At the r²SCAN+SOC level, SrMgZn2 in R-3m shows a calculated band-gap energy of 0.0 eV. According to TM, Bi3Sc6Se2Te in C2/m, #12 has an enthalpy of formation of -1.1 eV atom⁻¹. At the r2SCAN level, CdS2Zn in Pmn21, #31 (lattice fixed to that of CdZnSe2) shows an avg. NN distance r_NN of 2.491 Å and an average nearest-neighbor distance at the 4-coordinate S site of 2.557 Å. At the LDA level, CaFe2Si2 in I4/mmm, #139 shows a calculated band-gap energy of 0.0 eV. According to r2SCAN, Cd3Se2Te in I-4m2, #119 has a volume per atom of 31 Å3/atom. At the HSE06 level, Ac2Lu2STe5 in Cm, #8 shows a calculated band-gap energy of 0.7 eV. At the HSE06 level, Ni4SiY in Cmmm, #65 shows an enthalpy of formation of -0.6 eV atom⁻¹. At the MS0 level, AlGaPSb in Pmm2, #25 shows a volume per atom of 25 Å3/atom. At the r²SCAN+D3(BJ) level, BTe in R-3m shows a static dielectric constant of 9. According to WC, Al6C6Ca2Mg in P-31m, #162 has a harmonic mean of the directional hole effective masses of 0.489 m₀. At the r2SCAN level, OSc2 in P-3m1, #164 shows a ρλ figure of merit for basal-plane transport of 11.57 10⁻¹⁶ Ω m² and a c-axis resistivity scaling figure of merit (ρ_0λ) of 12.45 10⁻¹⁶ Ω m². At the LDA level, Br6CaK2Pb in R3, #146 (remark: doubtful: it includes the strain energy of another functional's geometry) shows an enthalpy of formation of -1.8 eV atom⁻¹. According to SOGGA, B1 BrNa has a volume per atom of 26 Å3/atom. Experiment gives it a volume of 26.64 Å³/atom (diffraction). According to MS-B86bl, MnNi5 in Cmmm, #65 has a net magnetic moment μ of 1.1 μB/atom. According to PBEsol, MgCd4Se4S in P1 has a polycrystalline P-wave velocity of 3.812 km/s, a transverse acoustic velocity v_T in polycrystalline form of 1.760 km/s and a Debye temperature (elastic) of 196.9 K. At the HSE06 level, half-Heusler LuNiSb in F-43m, #216 (at 8 gigapascals) shows a calculated smallest direct gap of 1.692 eV.